Simulation summary

rutile tin(IV) oxide [P42/mnm] (biaxial ε_∥ = +3%, (001) plane) was studied in GGA-PBEsol, where its V/N equals 13 A^3/atom. In the lab, unstrained SnO2 (P42/mnm) shows a volume of 11.91 Å³/atom (diffraction).

Within GGA-PBE, wurtzite zinc monoselenide [P63mc] is found to have a V/N of 24 A^3/atom. Measurements on it find a volume of 22.39 Å³/atom (diffraction).

Within rSCAN, KNa2Sb [Fm-3m] is found to have a V/N of 29 A^3/atom.

Within GGA-PBE, B2 CaCd [Pm-3m] is found to have a V/N of 28 A^3/atom.

ordered Al0.25In0.75N [P-43m] was studied in GFN1-xTB (tight binding), where its V/N equals 16 A^3/atom.

NbRu2Al [P4/mmm] was studied in GGA-PBE, where its V/N equals 15 A^3/atom. When NbRu2Al (Fm-3m) is measured, the volume is 14.43 Å³/atom (diffraction).

Within r²SCAN, TiNbCu2 [P-6m2] is found to have a V/N of 15 A^3/atom.

Within RPBE, TiAl2 [P-3m1] is found to have a V/N of 17 A^3/atom. Experiment gives TiAl2 (Cmmm) a volume of 16.09 Å³/atom (diffraction).

Within SevenNet-0 (machine-learned potential), L12 Ni3Ge (at 4 GPa) is found to have a V/N of 11 A^3/atom.

Within PET-MAD-S 1.6 (machine-learned potential), WVC2 [Pmm2] is found to have a V/N of 10 A^3/atom.

AuCu3-type YIn3 (biaxial ε_∥ = +0.5%, (001) plane) was studied in r²SCAN, where its V/N equals 25 A^3/atom. Experimentally, unstrained YIn3 (Pm-3m) has a volume of 24.33 Å³/atom (diffraction).

Within DFT-LDA, Heusler TiPd2Al [Fm-3m] is found to have a V/N of 14 A^3/atom.

Within GGA-PBEsol, Ga2AlAs2Sb [I-4m2] is found to have a V/N of 25 A^3/atom.

wurtzite carborundum (biaxial ε_∥ = +0.8%, (0001) plane) was studied in PBE+D3(BJ), where its V/N equals 11 A^3/atom. Measurements on unstrained SiC (P63mc) find a volume of 10.34 Å³/atom (diffraction).

Within WC, AgCd [Pm-3m] (at 3 GPa) is found to have a V/N of 18 A^3/atom. As measured, AgCd (Pm-3m) at ambient pressure has a volume of 18.46 Å³/atom (diffraction).

LuPd2Sn [Fm-3m] was studied in GGA-PBEsol, where its V/N equals 18 A^3/atom. When it is measured, the volume is 18.34 Å³/atom (diffraction).